PtIr3 (Cmmm) by PET-MAD-S 1.6 (machine-learned potential) => volume 14 Å³ per atom
Ni1 O6 Ru1 Sr1 (P312) by SCAN+rVV10 => volume 13 Å³ per atom
CsRbCa2AsSb (P4mm) by r²SCAN => volume 39 Å³ per atom
zincblende MgTe, +2% [001] uniaxial strain by LAK => volume 35 Å³ per atom [observed: unstrained MgTe (P63mc): volume 32.42 Å³/atom (diffraction)]
Mg1 S3 Te1 Zn3 (Pmn2_1) by GGA-PBEsol => volume 22 Å³ per atom
In1 Na3 P2 (Ibam), (001)-plane biaxial strain: -1% by r²SCAN => volume 24 Å³ per atom [observed: unstrained In1 Na3 P2 (P21/c): volume 22.15 Å³/atom (diffraction)]
PbSnSSe (P2/m), -1.5% uniaxial strain along [100] by HSE06 => volume 27 Å³ per atom
ordered BaAs1.25P1.75 (P1) by r²SCAN => volume 27 Å³ per atom